Calculated properties

r2SCAN predicts that Ba3WO6 [R-3] has a B0 of 88 GPa.
BEEF-vdW gives fluorite-type PtSn2 [Fm-3m] a density of states within about 0.4 eV of the Fermi energy of 0.361 states/eV per atom.
HISS gives Cd2OS [P3m1] (remark: doubtful) a calculated largest Eg near the Fermi energy of 1.047 eV.
HSE06 gives the (110) face of La2ZnIn [P4/mmm] (d_slab = 10.6 Å) (remark: doubtful: it includes the strain energy of another functional's geometry) a surface formation energy of 0.8 J m⁻².
r2SCAN predicts that a neutral O vacancy (2-fold site) in alpha-FeSO4 [Cmcm] (36-atom cell) has a total magnetization of the cell of 24 μB and a largest on-site spin moment of 3.552 μB.
HSE06 gives the (001) face of ScHfAg [Pnma] (d_slab = 18.1 Å) an E_vac − EF of 3.8 eV.
LDA predicts that neutral O in an interstitial position (O_i) in Zr5Cu3 [P4/mmm] (32-site supercell) has a density of states within about 0.4 eV of the Fermi energy of 0.854 states/eV per atom.
r2SCAN predicts that the (11-20) face of ordered Sr0.375Ca0.625 [R-3m] (d_slab = 10.0 Å) has a mean distance to the closest neighbouring atom of 3.931 Å, an extent of the slab's atomic coordinates along the surface normal of 8.839 Å and a shortest interatomic distance of 3.780 Å.
PBEsol gives the (110) face of HfMnIrRh [F-43m] (d_slab = 6.6 Å) a calculated VBM–CBM gap of 0.0 eV.
HSE06 gives the (11-20) face of La2Pt2SbP [P3m1] (d_slab = 8.8 Å) a calculated VBM–CBM gap of 0.4 eV.
HSE06 predicts that S incorporated on the Te sublattice (S_Te) (site 3 of 4) in Nb2MoSe2Te4 [P3m1] (substitution level 1/16) (remark: doubtful: the cells may differ in a second way, such as a distortion that only some of them made, so their differences needn't come from the stated change) has a density of states within about 0.4 eV of the Fermi energy of 0.442 states/eV per atom.
MGGAC predicts that a neutral Al monovacancy (V_Al) in Y3CoAl3Sn2 [P31m] (27-site supercell) has a density of states within about 0.4 eV of the Fermi energy of 0.339 states/eV per atom.
vdW-DF-cx gives La2OSe2 [Cmcm] an effective mass of electrons of 0.52 m0.
HISS gives SrCoTeO5 [C2/c] a calculated VBM–CBM gap of 3.9 eV.
mTASK gives a sheet of ordered PtS0.5Se1.5 a VBM depth below vacuum of 6.0 eV.
N12-SX gives digallium pentatelluride (Ga2Te5) [I4/m] a calculated VBM–CBM gap of 1.6 eV. In experiments on Ga2Te5 (I4/m), the smallest direct gap is 1.36 eV (film, optical absorption corrected for scattering).